First-principles data

[r2SCAN] IrPtSi2 [Pmn21], ε_[100] = +0.5%, uniaxial: density of states within about 0.2 eV of the Fermi level = 0.123 states/eV per atom, energy relative to the unstrained cell = 0.268 meV/atom, uniaxial stress, positive in tension = 1.183 GPa
[LDA] Zr3GeO8 [P2/m]: mean electron mass = 0.55 electron masses
[MACE-MPA-0 (machine-learned potential)] NaLiLu2O4 [I-4m2]: energy of formation = -3.08 eV per atom
[r2SCAN] NaY2FeO6 [R-3]: largest spin moment on one atom = 2.596 μB
[LDA] B2 cesium chloride: volume = 31.0 Å³ per atom [experiment: volume = 34.84 Å³/atom (diffraction)]
[LDA] SbPN2Cl4 [Cm] (remark: doubtful): hole mass (harmonic mean over directions) = 3.446 m_e
[r2SCAN] rock-salt silicon carbide: energy of formation = 0.47 eV per atom [experiment: SiC (cubic, beta, F-43m): formation enthalpy = -65.3 kJ/mol, or -0.338 eV/atom (298.15 K)]
[PW91] In3GaS4 [I-42m] (remark: doubtful: it includes the strain energy of another functional's geometry): energy of formation = -0.46 eV per atom
[HSE06@PBE] magnesium selenide [P63mc]: calculated smallest direct gap = 3.436 eV [experiment: MgSe (zincblende, F-43m): band gap = 4.0 eV]
[PET-OMAD-S+D3(BJ) (machine-learned potential)] Cd3Se2Te [Cmc21], ε_[100] = -3.6%, uniaxial: energy relative to the unstrained cell = 4.787 meV/atom, uniaxial stress, positive in tension = -1.449 GPa
[PET-OMat-S (machine-learned potential)] GeSi5N8 [Pm], ε_[100] = +2%, uniaxial: volume = 11.0 Å³ per atom
[PBEsol+D3(BJ)] HgMg2SeTe2 [I-4m2]: bulk modulus = 44 GPa
[PBE+U] AgMnF4 [Pbcn]: largest spin moment on one atom = 3.920 μB
[PBEsol] cubic SrVO3, +2.4% equibiaxial strain in (110), other strain components zero: net moment = 0.00 μB per atom
[PBE] β-tin nitride (remark: doubtful: the gap is so narrow that the bands may be inverted): hole mass (harmonic mean over directions) = 3.193 m_e
[AM05] Pd3Ni3Cd2N2 [P4mm]: density of states within about 0.2 eV of the Fermi level = 0.612 states/eV per atom
[SCAN] PtPdSi2 [Pmn21], ε_[100] = -1.5%, uniaxial: density of states within about 0.2 eV of the Fermi level = 0.264 states/eV per atom
[revPBE] Au4CuIn2Sn [Pmm2] (remark: doubtful: the k-mesh, or the interpolation on it, may be too coarse): density of states within about 0.2 eV of the Fermi level = 0.339 states/eV per atom
[PBE] Cd6SnSe7 [I4/mmm], on the lattice of Pb6SnSe7: density of states within about 0.4 eV of the Fermi level = 0.165 states/eV per atom
[PBEsol] Hf3NiSi4 [Pm]: volume = 15.8 Å³ per atom
[PBE+D3(BJ)] NbSSe [P-6m2], ordered, space group P-6m2, 5% unlike pairs (remark: doubtful): density of states within about 0.4 eV of the Fermi level = 0.701 states/eV per atom
[SevenNet-l3i5 (machine-learned potential)] Pd3Ru [Pm-3m]: lowest optical phonon at the zone centre (negative if imaginary) = 110.3 cm⁻¹
[SevenNet-0 (machine-learned potential)] PbCdSe2 [R-3m]: shear modulus (Hill average) = 19.92 GPa, Young's modulus (Hill average) = 53.36 GPa, elastic constant C11 = 76.04 GPa, elastic constant C12 = 43.98 GPa, elastic constant C13 = 42.24 GPa, elastic constant C33 = 90.49 GPa
[PBE] DyNiAl4 [Cmcm]: volume = 17.2 Å³ per atom